| Formula | Space group | System | Functional | Remark | Calculated E$_{gap}$ [eV] | experiment |
|---|---|---|---|---|---|---|
| stannite Cu$_{2}$CdSiTe$_{4}$ | - | - | HSE06 hybrid DFT | - | 1.30 | - |
| Ca3Ir4Ge4 | I-43m | - | DFT (PBEsol) | - | 0.00 | band gap = 0 eV (metallic, no gap) |
| Cu$_{2}$P$_{7}$ | C2/m | - | an optimally tuned hybrid with spin-orbit coupling | - | 1.21 | - |
| Hg$_{2}$BeTe$_{3}$ | Cmc2$_{1}$ | - | G0W0 with spin-orbit coupling | - | 1.10 | - |
| V32C15N | C2 | no spin | r2SCAN meta-GGA | - | 0.00 | - |
| Bi$_{2}$Te$_{2}$O$_{7}$ | C2/m | - | HSE06 hybrid DFT | - | 3.61 | - |
| KNaBi$_{2}$Ti$_{4}$O$_{12}$ | Amm2 | - | HSE06 hybrid DFT | - | 3.98 | - |
| Ce$_{2}$Ru$_{3}$Ir$_{3}$B$_{4}$ | P6/mmm | - | r2SCAN meta-GGA | - | 0.00 | - |
| MgInBr3 | Pnma | - | HSE06+D3 | - | 2.34 | - |
| Sc$_{2}$SiS | I4$_{1}$/amd | - | HSE06 hybrid DFT | - | 0.00 | - |
| Lu4Pb2C | I4/mmm | - | r2SCAN meta-GGA | - | 0.00 | - |
| wurtzite gallium phosphide | - | - | HSE06 hybrid DFT | - | 2.20 | GaP (P63mc): band gap = 2.19 eV (nanostructure, film, 10 K, photoluminescence excitation) |
| In$_{3}$SbS$_{2}$ | Cmc2$_{1}$ | - | HSE06 hybrid DFT | - | 0.80 | - |
| CdGa$_{10}$O$_{16}$ | R3m | - | HSE06 hybrid DFT | - | 3.62 | - |
| RbDyMgSe3 | Cmcm | - | HSE06 hybrid DFT | 4f levels left out | 3.26 | - |
| Bi$_{3}$W$_{2}$SbO$_{12}$ | P1 | - | HSE06 hybrid DFT | - | 2.63 | - |